Calculated properties

At the DFT-PBEsol level, As2Mg4S (#187) shows a volume of 26.0 Å³/atom. According to PET-OMAD-S (machine-learned potential), Pb6SeTe5 (#12) (under biaxial strain of +1.2% in the (100) plane) has a volume of 32.8 Å³/atom. At the DFT-r2SCAN level, GeSiTaTi (#25) (-2% axial strain in the [010] direction) shows a volume of 15.7 Å³/atom. According to MACE-MPA-0+D3(BJ) (machine-learned potential), Ga4SSe2Te (#156) (ordering with P3m1 symmetry, 0% of pairs unlike) has a volume of 25.1 Å³/atom. At the DFT-PBEsol level, HfO5W (#107) shows a volume of 19.2 Å³/atom. According to DFT-PBEsol, Al4AsSb3 (#215) has a volume of 27.6 Å³/atom. At the SevenNet-l3i5 (machine-learned potential) level, N4NbTi3 (#123) (+1.2% axial strain in the [110] direction) shows a volume of 10.0 Å³/atom. According to PET-OMat-S (machine-learned potential), BiFe2O6Ti (#146) (under an applied pressure of 6 GPa) (remark: not the ground state) has a volume of 11.7 Å³/atom. At the optB88-vdW level, MoS3Se3W2 (#8) (under biaxial strain of -0.8% in the (001) plane) shows a volume of 19.8 Å³/atom. At the DFT-PBE level, magnesium germanium nitride (MgGeN2) (#166) (-0.8% axial strain in the [0001] direction) shows a volume of 9.6 Å³/atom. According to PET-OMat-S (machine-learned potential), Se4SnZr (#115) has a volume of 25.8 Å³/atom. At the MACE-MPA-0 (machine-learned potential) level, NbO4Si (#3) (remark: doubtful: it relaxed to a cell whose proportions differ from the given one's by over 8%) shows a volume of 18.3 Å³/atom. According to PET-OMat-S (machine-learned potential), Mn2Ni (#139) (remark: not the ground state) has a volume of 11.3 Å³/atom. According to DFT-PBE, Al2PAs (P3m1) (+1% biaxial strain in the (0001) plane) has a volume of 22.5 Å³/atom. According to DFT-PBEsol, HfZrGeSiO8 (I-4) (-2.4% uniaxial strain along [001]) has a volume of 9.9 Å³/atom. Experimentally, unstrained Al (Fm-3m) has a volume of 16.41 Å³/atom (diffraction). According to EAM (force field), aluminum (Al) (+1% axial strain in the [111] direction) has a volume of 16.5 Å³/atom. At the PET-OMAD-S (machine-learned potential) level, Mg2O2PSc (#139) (under an applied pressure of 4 GPa) shows a volume of 13.0 Å³/atom. According to PET-OMat-S (machine-learned potential), Al2LaO6Sb (#146) has a volume of 11.2 Å³/atom. When Ga2Pt (Fm-3m) is measured, the volume is 17.21 Å³/atom (diffraction). At the DFT-PBEsol level, Ga2Pt (#123) shows a volume of 17.7 Å³/atom. In experiments on C (Fd-3m) at ambient pressure, the volume is 5.67 Å³/atom (313 K, diffraction). At the LCBOP (force field) level, cubic diamond (carbon) (under an applied pressure of 2 GPa) shows a volume of 5.6 Å³/atom. At the DFT-PBEsol level, Hf2O8TiV (#25) shows a volume of 10.2 Å³/atom. According to DFT-PBEsol, AlInO3 (#161) (under biaxial strain of -0.8% in the (0001) plane) has a volume of 10.1 Å³/atom. According to DFT-PBEsol, Al3N4Y (#12) has a volume of 10.0 Å³/atom. According to DFT-PBEsol, Co5IrTi2 (#38) has a volume of 11.7 Å³/atom. At the PET-MAD-S 1.6 (machine-learned potential) level, HfO8TiZr2 (#8) shows a volume of 13.5 Å³/atom. At the MACE-MPA-0+D3(BJ) (machine-learned potential) level, CdO6Sn2Zn (#146) (under biaxial strain of -1.5% in the (10-10) plane) shows a volume of 12.2 Å³/atom. At the PW91 level, thallium bismuth telluride (TlBiTe2) (#166) shows a volume of 36.2 Å³/atom. According to DFT-PBE, HfPtGe2 (Pmn21) (+1% biaxial strain in the (001) plane) has a volume of 18.4 Å³/atom. At the SevenNet-l3i5 (machine-learned potential) level, aluminum niobate (AlNbO4) (#119) shows a volume of 11.9 Å³/atom. According to PET-OMat-S (machine-learned potential), zinc-blende SnC (F-43m) has a volume of 16.4 Å³/atom. At the PET-OMat-S (machine-learned potential) level, O5SnW (#31) (-2.4% axial strain in the [001] direction) shows a volume of 14.4 Å³/atom. According to EAM (force field), AlCo2Pb2 (#164) (under biaxial strain of +2% in the (0001) plane) has a volume of 21.7 Å³/atom.